DFT results

Crystal, Symmetry, System, Functional, Remark, Result, lab value
cubic Mg2Si, Fm-3m, -, PET-OMat-S (machine-learned potential), -, volume 21.5 A^3/atom, volume 21.22 Å³/atom (diffraction)
tetragonal Ru2NbTa, P4/mmm, -, DFT-PBE, without LO-TO splitting, top zone-centre optical mode 199 cm⁻¹, -
cubic CdAu2Ca, Fm-3m, "(1 1 0)-oriented surface, film 4.9 angstroms in thickness", DFT-PBEsol, doubtful, average DOS within approximately ±0.2 eV of the Fermi level 0.347 states/eV per atom, -
hexagonal In2SrP2, P63/mmc, "point defect v_P^{×}, calculated in a cell of 30 atoms", DFT-PBE, doubtful, net spin magnetic moment per cell 0.333 μ_B; largest local magnetic moment (spin contribution) 0.018 μ_B, -
trigonal Cd2BaSb2, P-3m1, "(10-11)-oriented surface, film 7.3 angstroms in thickness", DFT-PBEsol, -, IP 3.78 eV, -
rhombohedral CrW4, R-3m, -, DFT-PBE, -, a 4.431 Å; c-axis lattice parameter 13.55 Å; volumetric mass density 17.03 g/cm^3; average nearest-neighbour interatomic distance 2.699 Å; shortest interatomic distance 2.699 Å, -
rhombohedral Ta3HfC4, R-3m, "point defect N_C (next to 2 Hf and 4 Ta), +3% biaxial strain in the (111) plane, 1/16 doping", PET-OMat-S (machine-learned potential), -, ΔE_sub -1.18 eV, -
fcc Cu, -, "(1 1 1)-oriented surface, film 10.3 angstroms in thickness", DFT-PBEsol, -, surface energy σ 1.66 J/m2, Cu (Fm-3m): mean surface energy 1.72 J/m² (at melting point)
orthorhombic Bi4Ca8SO, Cmmm, -, revTPSS, -, electron effective mass 0.23 m_0, -
rhombohedral KO3Br, R3m, "(11-20)-oriented surface, film 18.1 angstroms in thickness", DFT-PBE, -, average nearest-neighbour interatomic distance 1.910 Å; slab thickness between the outermost nuclei 16.92 Å; shortest interatomic distance 1.679 Å, -
rhombohedral GeBi2S2Te2, R3m, "two-dimensional (2D) nanosheet, 1L nanosheet", DFT (LDA), -, energy of cleavage 0.31 J/m2, -
Ga2In4Se3S3, -, two-dimensional (2D) nanosheet, PBE+D3, -, IP 5.88 eV, -